Simulation summary

r2SCAN predicts that Mg₃FeSi₂O₈ (Pmc2₁) (biaxially strained by +2% in the (001) plane, cell otherwise fixed) has a net magnetic moment of 0.29 μB/atom.
PBE predicts that the Li-Mg-Pt compound LiMg₂Pt (Fm3̄m) (+0.5% biaxial strain parallel to (001)) has a density of states within about 0.2 eV of the Fermi level of 0.374 states/eV per atom, a mean Fermi velocity of 8.106 10⁵ m/s, an energy relative to the unstrained cell of 0.175 meV/atom and a mean in-plane stress, positive in tension of 0.371 GPa.
PET-OMat-S (machine-learned potential) predicts that the vanadium cobalt silicide VCoSi₂ (P4/mmm) has a formation energy of -0.34 eV/atom.
MACE-MPA-0+D3(BJ) (machine-learned potential) predicts that the barium scandium tantalum oxide Ba₂ScTaO₆ (P4/mmm) (ordering with P4/mmm symmetry, 67% of pairs unlike) has a shear modulus (Hill average) of 96.76 GPa, a Young's modulus (Hill average) of 239.2 GPa, a highest zone-centre vibration of the computed cell of 796.7 cm⁻¹, an energy relative to the Pmm2 order of -30.59 meV/atom, a Poisson's ratio (Hill average) of 0.236 and a longitudinal speed of sound in a polycrystal of 6.324 km/s.
PBEsol predicts that InGa₄P₂Sb₃ (R3m) (+1.5% biaxial strain parallel to (0001)) has a lattice constant a of 4.260 Å, a lattice constant c of 51.06 Å, a density of 5.096 g/cm³, a mean distance to the nearest neighbour of 2.506 Å, a shortest distance from In to its first shell of neighbours of 2.587 Å and a longest distance from In to its first shell of neighbours of 2.824 Å.
revTPSS predicts that gold (Au) has an elastic constant C44 of 45.77 GPa, a Poisson's ratio (Hill average) of 0.420, a longitudinal speed of sound in a polycrystal of 3.376 km/s, a transverse speed of sound in a polycrystal of 1.252 km/s and an elastic Debye temperature of 164.6 K. When it is measured, the C44 is 42 GPa (cubic, single crystal, 296.5 K), the Poisson's ratio is 0.44 (293 K), the longitudinal speed of sound is 3.24 km/s (polycrystal, 295 K), the transverse speed of sound is 1220 m/s and the Debye temperature is 165 K (compiled low-temperature limit).
PBE gives the indium aluminum nitride InAlN₂ (P3m1) (+2% biaxial strain parallel to (0001)) a lowest optical phonon at the zone centre (negative if imaginary) of 148.5 cm⁻¹.
MACE-MPA-0 (machine-learned potential) predicts that the tantalum vanadium carbide TaVC₂ (P6̄) has a shear modulus (Hill average) of 33.75 GPa, a Young's modulus (Hill average) of 96.52 GPa, an elastic constant C11 of 219.4 GPa, an elastic constant C12 of 213.7 GPa, an elastic constant C13 of 198.1 GPa and an elastic constant C33 of 539.3 GPa.
r2SCAN gives Sc₄AlBN₆ (P3m1) a volume of 12.5 Å³/atom.
PBEsol predicts that HfZrGe₂O₈ (P4̄m2) has a lowest optical phonon at the zone centre (negative if imaginary) of 57.20 cm⁻¹, a mean electronic relative permittivity of 4.320, a long-wavelength refractive index (mean over directions) of 2.079 and a birefringence (extraordinary less ordinary index) of 0.017.
PBE gives MgGd2Ge2 (P4/mbm) a lattice constant a of 7.348 Å, a lattice constant c of 4.288 Å, a density of 6.944 g/cm³, a mean distance to the nearest neighbour of 2.797 Å, a shortest distance from Ge to its first shell of neighbours of 2.551 Å and a longest distance from Ge to its first shell of neighbours of 2.551 Å. In experiments on MgGd2Ge2 (P4/mbm), a = 7.291, c = 4.283 Å (diffraction).
PBE gives TaNbCo4 (F-43m) a lattice constant a of 6.720 Å, a density of 11.16 g/cm³, a mean distance to the nearest neighbour of 2.510 Å, a shortest distance from Ta to its first shell of neighbours of 2.785 Å and a longest distance from Ta to its first shell of neighbours of 2.910 Å.
Stillinger-Weber (force field) gives a free-standing 2D crystal of W₃S₄Se₂ (in-plane εxx = εyy = +3%) an energy relative to the unstrained cell of 23.57 meV/atom and a mean in-plane stress, positive in tension of 4.022 N/m.
LDA gives Ti₂VCN₂ (C2/m) (-0.5% biaxial strain parallel to (100)) a volume of 9.0 Å³/atom.
PBEsol gives 2H-gallium(III) arsenide (sheared by +4.5% between the [112̄0] and [11̄00] axes) an energy relative to the unstrained cell of 6.094 meV/atom and a shear stress of 1.880 GPa.
PBEsol gives the gallium aluminum arsenide GaAl₂As₃ (I4̄m2) a theoretical band gap of 1.21 eV.
r2SCAN+D3(BJ) gives InB₃N₄ (C2/m) a volume of 10.4 Å³/atom.
PBE gives Zr₃GeO₈ (P2/m) a hole mass (harmonic mean over directions) of 1.895 m_e, a shear modulus (Hill average) of 94.38 GPa, a Young's modulus (Hill average) of 244.0 GPa, a Poisson's ratio (Hill average) of 0.293 and a longitudinal speed of sound in a polycrystal of 7.756 km/s.
r2SCAN+SOC gives Pb₄SnS₃Te₂ (I4mm) (remark: doubtful: it includes the strain energy of another functional's geometry) a formation energy of -0.43 eV/atom.
rigid-ion Morse (force field) predicts that GeSi3O8 (Immm) (at 2 GPa) has a volume of 8.6 Å³/atom.
MACE-MPA-0 (machine-learned potential) predicts that ZrSSe (P2₁/m) (remark: doubtful: it includes the strain energy of another functional's geometry) has a formation energy of -1.42 eV/atom.
LDA predicts that the hafnium tantalum zirconium silicide HfTa₂ZrSi₄ (Pmm2) has a density of states within about 0.2 eV of the Fermi level of 0.441 states/eV per atom.
PBE gives the magnesium cadmium zinc oxide MgCdZnO₃ (P3m1) ([0001] axis strained uniaxially by +3%) an energy relative to the unstrained cell of 6.174 meV/atom and a uniaxial stress, positive in tension of 5.047 GPa.
PET-OMat-S (machine-learned potential) predicts that gallium(III) nitride (GaN) (with the lattice vectors of AlN) has an elastic constant C44 of 96.29 GPa, a Poisson's ratio (Hill average) of 0.313, a longitudinal speed of sound in a polycrystal of 7.897 km/s, a transverse speed of sound in a polycrystal of 4.120 km/s and an elastic Debye temperature of 624.1 K. Experimentally, GaN (P63mc) has a Poisson's ratio of 0.23 (biaxial strain, survey of literature data, x-ray lattice strain). Experimentally, unstrained GaN (P63mc) has a longitudinal speed of sound of 7.8 km/s (from the single-crystal elastic constants) and a transverse speed of sound of 4.444 km/s (single crystal, average of measured single-crystal elastic constants). Experimentally, unstrained GaN (wurtzite, P63mc) has a C44 of 101 GPa and a Debye temperature of 600 K.
PBE gives the Ca-In compound CaIn (Pm3̄m) a density of states within about 0.2 eV of the Fermi level of 0.495 states/eV per atom, a mean Fermi velocity of 8.826 10⁵ m/s, a shear modulus (Hill average) of 18.75 GPa, a Young's modulus (Hill average) of 47.58 GPa, an elastic constant C11 of 43.97 GPa and an elastic constant C12 of 29.45 GPa.
PBEsol predicts that ilmenite-type CoMnO₃ ([0001] axis strained uniaxially by -1.5%) has a volume of 9.1 Å³/atom.
SevenNet-0 (machine-learned potential) gives Y₂GeSiO₇ (Pm) a formation energy of -2.94 eV/atom.
SevenNet-0 (machine-learned potential) gives the manganese silver zinc nitride Mn₆AgZnN₂ (P4/mmm) ([110] axis strained uniaxially by +3%) a volume of 12.2 Å³/atom.
SevenNet-l3i5 (machine-learned potential) gives SnGeC₁₄ (P4̄m2) a lowest optical phonon at the zone centre (negative if imaginary) of 160.3 cm⁻¹.
optB88-vdW gives Pt₁₀In₂CSe (Pmmm) (remark: doubtful: it includes the strain energy of another functional's geometry) a formation energy of 0.08 eV/atom.
PBEsol predicts that a free-standing 2D crystal of V₂MoReSeS₇ has a mean distance to the nearest neighbour of 2.346 Å, a height between the outermost atoms of 3.287 Å, a lattice constant a of 3.121 Å, a lattice constant b of 10.81 Å and a mean distance from the V site to its 6 nearest neighbours of 2.329 Å.
PBEsol gives V3Ni (Pm-3n) a volume of 12.3 Å³/atom.